Simulation summary

* Na4SnS4 (P-421c), (001) surface, 10.5 Å film: PET-OMAD-S (machine-learned potential) surface energy 0.38 J m-2
* alpha-zirconium (P6₃/mmc): PBEsol density of states within about 0.4 eV of the Fermi energy 1.096 states/eV per atom
* C₈Nb₄Ta₃V (Cm): MACE-MPA-0 (machine-learned potential) bulk elastic modulus 305 GPa
* Ge₂Si₅Sn₃ (R3m): MACE-MPA-0 (machine-learned potential) ΔHf 0.12 eV atom⁻¹
* Cd6Zn4S6Te3Se (P1): PET-OMAD-S (machine-learned potential) isotropic shear modulus μ (Hill approximation) 20.78 GPa, Hill-averaged Young's modulus 55.51 GPa, Γ-point frequency of the computational cell's topmost phonon branch 303.3 cm-1, alloy formation enthalpy from the Cm parent compounds Cd₃Zn₂S₃Se₂ and Cd₃Zn₂S₃Te₂ 0.702 meV/atom, VRH Poisson's ratio 0.336, polycrystalline longitudinal sound velocity 3.996 km s⁻¹
* AlCu (P1̄): PBE density of states within about 0.4 eV of the Fermi energy 0.205 states/eV per atom
* elemental ruthenium (Ru), (0001) surface, 10.7 Å film: r2SCAN electron work function 4.94 eV [lab value: work function 5.4 eV ((0001) face)]
* Li₂Zn (R3m): PBE density of states within about 0.2 eV of the Fermi energy 0.388 states/eV per atom, average Fermi velocity 8.660 10⁵ m/s
* AlInSb₂ (R3m), neutral Al vacancy (V_Al), 28-atom cell: PBE (remark: doubtful: the moment doesn't fit the electron count, so bands are partly filled on this k-mesh) total magnetic moment per cell 0.763 Bohr magnetons, maximum atom-resolved spin moment 0.134 Bohr magnetons
* antimony sulphoiodide (SbSI) (Pnma), substitutional Se on the I site (Se_I), 1 in 8: LDA (remark: doubtful: the moment doesn't fit the electron count, so bands are partly filled on this k-mesh) total magnetic moment per cell 0.559 Bohr magnetons, maximum atom-resolved spin moment 0.260 Bohr magnetons
* AsNbPTa (Imm2), neutral Ta vacancy (V_Ta), 36-atom cell: PW91 density of states within about 0.4 eV of the Fermi energy 0.419 states/eV per atom
* CoAu (P4/mmm), (110) surface, 5.9 Å film: r2SCAN magnetic moment per atom 1.04 Bohr magnetons per atom
* thortveitite (scandium pyrosilicate), (110) surface, 15.2 Å film: PET-OMAD-S (machine-learned potential) surface energy 0.95 J m-2
* ZnI2, Se substituting for I in a sheet, 1 in 24: HSE06 ionization potential 6.74 eV
* HfZr3C4 (Cmmm), under -2.4% of biaxial strain in the (110) plane: PBE density of states within about 0.4 eV of the Fermi energy 0.148 states/eV per atom
* BiSb₃Se₃Te₃ (Cm), neutral Bi-on-Se antisite (Bi_Se) (next to 3 Bi and 3 Sb), 30-atom cell: PBE+D3(BJ) (remark: doubtful) total magnetic moment per cell 0.178 Bohr magnetons, maximum atom-resolved spin moment 0.019 Bohr magnetons